formula	space group	case	method	result	experiment
Ag₄CaSb₂	R3̄m, No. 166	-	TM	density of electronic states g(E) within roughly 0.2 eV on either side of the Fermi level 0.166 states/eV per atom	-
TiTaCSi	Pmm2	-	r2SCAN+SOC	density of electronic states g(E) within roughly 0.2 eV on either side of the Fermi level 0.484 states/eV per atom	-
La₃CuAl₃Si₂	P6̄2m, No. 189	-	MS1	density of electronic states g(E) within roughly 0.2 eV on either side of the Fermi level 0.494 states/eV per atom	-
Zr₄Ag₃In	P4/mmm, No. 123	-	DFT-r2SCAN	density of electronic states g(E) within roughly 0.2 eV on either side of the Fermi level 0.960 states/eV per atom	-
MoPt	Pmma	-0.8% biaxial strain in the (010) plane	DFT-r2SCAN	density of electronic states g(E) within roughly 0.2 eV on either side of the Fermi level 0.677 states/eV per atom; average vF 3.899 10⁵ m/s; E_strained − E_unstrained 4.005 meV/atom; direction-averaged in-plane stress σip (positive for tension) -5.139 GPa	-
InGeTe₂	R3̄m, No. 166	ε_biax = +3% in the (0001) plane, all other strains zero	DFT-HSE06	density of electronic states g(E) within roughly 0.2 eV on either side of the Fermi level 0.400 states/eV per atom; average vF 8.015 10⁵ m/s; E_strained − E_unstrained 16.82 meV/atom; direction-averaged in-plane stress σip (positive for tension) 2.967 GPa	-
Mg3Ru	P63/mmc	-	DFT-HSE06	density of electronic states g(E) within roughly 0.2 eV on either side of the Fermi level 0.413 states/eV per atom	-
gupeiite (triiron silicide)	-	-	LDA (VWN)	density of electronic states g(E) within roughly 0.2 eV on either side of the Fermi level 0.918 states/eV per atom; average vF 2.159 10⁵ m/s; spin polarization near the Fermi level 1.91 %; highest spin moment of any atom 2.492 μB	ordered moment = 1.35 μB (DO3 ordered, for Fe, polarized neutron diffraction)
LaRhSn₃	I4mm, No. 107	-	revTPSS	density of electronic states g(E) within roughly 0.2 eV on either side of the Fermi level 0.364 states/eV per atom	-
GaSnO₂	R3̄m, No. 166	-	DFT-r2SCAN	density of electronic states g(E) within roughly 0.2 eV on either side of the Fermi level 0.093 states/eV per atom; ħω_p (directional average) 6.656 eV; ab-plane unscreened plasma frequency 8.073 eV; ρ × λ (directional average) 16.72 10⁻¹⁶ Ω m²; (ρλ)_ab 11.46 10⁻¹⁶ Ω m²	-
Pb₂Ge₃	C2/m, No. 12	in the Sn₂Ge₃ lattice	DFT-PBEsol	density of electronic states g(E) within roughly 0.2 eV on either side of the Fermi level 0.139 states/eV per atom	-
MnNi₅	Cmmm, No. 65	-	optB86b-vdW	density of electronic states g(E) within roughly 0.2 eV on either side of the Fermi level 1.175 states/eV per atom; spin polarization near the Fermi level -28.96 %; highest spin moment of any atom 3.163 μB	-
MgAuAl₄	C2/m, No. 12	-	DFT-HSE06	density of electronic states g(E) within roughly 0.2 eV on either side of the Fermi level 0.284 states/eV per atom	-
Sr₆PtAg	Amm2, No. 38	-	DFT-r2SCAN	density of electronic states g(E) within roughly 0.2 eV on either side of the Fermi level 0.808 states/eV per atom	-
AuRh₃	P6̄m2, No. 187	in the IrRh₃ lattice	DFT-r2SCAN	density of electronic states g(E) within roughly 0.2 eV on either side of the Fermi level 1.525 states/eV per atom; average vF 3.161 10⁵ m/s; ħω_p (directional average) 6.406 eV; ab-plane unscreened plasma frequency 6.586 eV; Drude ħω_p (c-axis component) 6.030 eV; ρ × λ (directional average) 4.924 10⁻¹⁶ Ω m²	-
Pt5Al3	Cmmm	-	DFT-HSE06	density of electronic states g(E) within roughly 0.2 eV on either side of the Fermi level 0.238 states/eV per atom	-
ScIrGa₂	Cmcm, No. 63	+3% [010] uniaxial strain, lateral dimensions fixed	DFT-PBEsol	density of electronic states g(E) within roughly 0.2 eV on either side of the Fermi level 0.631 states/eV per atom; E_strained − E_unstrained 9.341 meV/atom; applied uniaxial stress (σ > 0 for tension) 5.780 GPa	-
LaAuCuGa	R3m, No. 160	in the LaNiCuGa lattice	SG4	density of electronic states g(E) within roughly 0.2 eV on either side of the Fermi level 0.661 states/eV per atom; average vF 4.102 10⁵ m/s	-
Nb₅Mo₃	P4/mmm, No. 123	-	r2SCAN+SOC	density of electronic states g(E) within roughly 0.2 eV on either side of the Fermi level 0.765 states/eV per atom	-
As₄Te₃	R3̄m, No. 166	-	DFT-r2SCAN	density of electronic states g(E) within roughly 0.2 eV on either side of the Fermi level 0.068 states/eV per atom	-
Ti₂NbZn₃	P4/mmm, No. 123	-	DFT-r2SCAN	density of electronic states g(E) within roughly 0.2 eV on either side of the Fermi level 0.861 states/eV per atom; ħω_p (directional average) 4.549 eV; ab-plane unscreened plasma frequency 5.042 eV; Drude ħω_p (c-axis component) 3.354 eV; ρ × λ (directional average) 10.05 10⁻¹⁶ Ω m²; (ρλ)_ab 7.851 10⁻¹⁶ Ω m²	-
A15 Nb₃Si	Pm3̄n, No. 223	ε_biax = +2% in the (001) plane	mBEEF	density of electronic states g(E) within roughly 0.2 eV on either side of the Fermi level 1.243 states/eV per atom; E_strained − E_unstrained 12.72 meV/atom; direction-averaged in-plane stress σip (positive for tension) 6.440 GPa	-
Sc2TiN	Immm	on the lattice of Sc2ZrN	HSE03	density of electronic states g(E) within roughly 0.2 eV on either side of the Fermi level 0.556 states/eV per atom; average vF 3.194 10⁵ m/s	-
TaWSe₃Te	P3m1, No. 156	+3% shear deformation between [0001] and [11̄00]	rVV10	density of electronic states g(E) within roughly 0.2 eV on either side of the Fermi level 0.563 states/eV per atom; E_strained − E_unstrained 0.615 meV/atom; shearing stress (τ) 0.256 GPa	-